{"formula": "Mg2AgGaTe4", "sg": "I-42m, #121", "xc": "PET-OMAD-S (machine-learned potential)", "remark": "without LO-TO splitting", "top zone-centre optical mode [1/cm]": 257}
{"formula": "Fr2PdH6", "sg": "Fm-3m, #225", "case": "pressure: 3 GPa", "xc": "RS-DDH", "computed min. direct gap [eV]": 5.394}
{"formula": "RbAgC2", "sg": "P4/mmm, #123", "case": "cell parameters taken from KAgC2", "xc": "HSE", "computed Eg [eV]": 3.46}
{"formula": "TaMoCo6", "sg": "P-6m2", "xc": "r²SCAN", "formation energy per atom [eV atom⁻¹]": 0.03}
{"formula": "Hf2GaSb3", "sg": "P-4m2", "case": "at 3 GPa", "xc": "PET-MAD-S 1.6 (machine-learned potential)", "remark": "without LO-TO splitting", "top zone-centre optical mode [1/cm]": 196}
{"formula": "HfZrTi2As2", "sg": "I4mm", "xc": "r²SCAN", "D(E) averaged from about 0.2 eV below to about 0.2 eV above EF [states/eV per atom]": 0.474}
{"formula": "Ag2In4Ni2BiSb3", "sg": "C2, #5", "xc": "GGA-PBEsol", "average volume per atom [Å³/atom]": 21.0}
{"formula": "CuAlSnSe4", "sg": "I-4, #82", "case": "-2% isotropic strain within the (001) plane", "xc": "HSE", "remark": "without LO-TO splitting", "top zone-centre optical mode [1/cm]": 362}
{"formula": "Cu4SnSiS6", "sg": "Cm", "case": "-3.6% biaxial strain in the (001) plane", "lab value": "unstrained Cu2Sn0.5Si0.5S3 (alloy, Cc): band gap = 1.4 eV", "xc": "DD-PBE0", "computed Eg [eV]": 1.03}
{"formula": "Nb6MoRh", "sg": "Cmmm, #65", "xc": "HSE", "computed Eg [eV]": 0.00}
{"formula": "LaLuCu2O2Se2", "sg": "P4mm, #99", "case": "+2% isotropic strain within the (100) plane", "xc": "HSE", "computed Eg [eV]": 1.92}
{"formula": "CoMn7", "sg": "Fm-3m, #225", "case": "cell parameters taken from CoNi7", "xc": "GGA-PBEsol", "remark": "without LO-TO splitting", "top zone-centre optical mode [1/cm]": 294}
{"formula": "Cs2Rb2Br3I", "sg": "Cmmm", "xc": "BEEF-vdW", "maximum phonon frequency at Γ (simulation cell) [1/cm]": 86.46, "excess enthalpy over a mechanical mixture of Cmmm Rb4Br3I and Cmmm Cs4Br3I [meV/atom]": 6.413}
{"formula": "ZrNb4", "sg": "R-3m, #166", "xc": "BLYP", "average volume per atom [Å³/atom]": 19.7}
{"formula": "β-cristobalite-type GeO2", "sg": "I-42d, #122", "case": "uniaxial strain ∥ [001]: +1.2%", "lab value": "unstrained GeO2 (rutile, P42/mnm): band gap = 4.68 eV", "xc": "HSE", "computed Eg [eV]": 5.85}
{"formula": "Ti6CuSn2", "sg": "P-62m, #189", "xc": "MACE-MPA-0 (machine-learned potential)", "lowest optical phonon frequency at Γ (imaginary shown as negative) [1/cm]": 75.57}
{"formula": "zinc blende CdTe", "case": "+1% isotropic strain within the (111) plane", "lab value": "unstrained CdTe (F-43m): band gap = 1.56 eV (bulk)", "xc": "vdW-DF2", "remark": "doubtful: the gap is so narrow that the bands may be crossed or inverted", "computed Eg [eV]": 0.05}
{"formula": "GaHCl", "sg": "I4/mmm", "xc": "r²SCAN", "remark": "without LO-TO splitting", "top zone-centre optical mode [1/cm]": 4391}
{"formula": "LaSn2", "sg": "P-3m1, #164", "xc": "HSE", "computed Eg [eV]": 0.00}
{"formula": "WNiPt3", "sg": "Cm, #8", "xc": "GGA-PBEsol", "computed Eg [eV]": 0.00}
{"formula": "La2SeO5", "sg": "Aem2", "case": "at 2 GPa", "xc": "r²SCAN", "average volume per atom [Å³/atom]": 16.3}
{"formula": "VNb2Pt", "sg": "P42/mmc", "xc": "PBEsol+SOC", "D(E) averaged from about 0.2 eV below to about 0.2 eV above EF [states/eV per atom]": 1.320, "highest spin magnetic moment among all atomic sites [Bohr magnetons]": 0.323, "max. abs. orbital moment on a single atom [Bohr magnetons]": 0.029}
{"formula": "AlB2N3", "sg": "P6_3mc, #186", "case": "-0.5% isotropic strain within the (0001) plane", "xc": "PET-OMat-S (machine-learned potential)", "E_strain [meV/atom]": 0.802, "half-trace of the in-plane stress tensor (compression negative) [GPa]": -3.463}
{"formula": "InAl2GaO6", "sg": "Cm, #8", "xc": "HSE", "average volume per atom [Å³/atom]": 10.8}
{"formula": "Na2PtI6", "sg": "R-3, #148", "case": "uniaxial ε_[11-20] = +3%, ε⊥ = 0", "xc": "optB86b-vdW", "computed Eg [eV]": 1.02}
{"formula": "W2Ru2CN", "sg": "Pm, #6", "xc": "GGA-PBEsol", "remark": "without LO-TO splitting", "top zone-centre optical mode [1/cm]": 632}
{"formula": "ordered In1.5Al0.5Se3", "sg": "R3, #146", "xc": "HSE12s+SOC", "computed min. direct gap [eV]": 0.751}
{"formula": "PtZn3", "sg": "P-6m2, #187", "xc": "DFT-LDA", "D(E) averaged from about 0.2 eV below to about 0.2 eV above EF [states/eV per atom]": 0.371, "average Fermi velocity [10⁵ m/s]": 7.508}
{"formula": "MgCN2", "sg": "R-3m, #166", "case": "+1% isotropic strain within the (11-20) plane", "xc": "GGA-PBEsol", "lowest optical phonon frequency at Γ (imaginary shown as negative) [1/cm]": 244.3, "in-plane (⊥ c) lattice thermal conductivity at room temperature [W/m·K]": 20.21}
{"formula": "Li2BeSnSe4", "sg": "I-4, #82", "xc": "GGA-PBEsol", "average electron effective mass [m_e]": 0.29}
{"formula": "Y2ScAl6", "sg": "P6/mmm, #191", "xc": "HSE", "computed Eg [eV]": 0.00}
{"formula": "K3Cd2Cl7", "sg": "I4/mmm, #139", "xc": "r2SCAN+D3(BJ)", "average volume per atom [Å³/atom]": 28.4}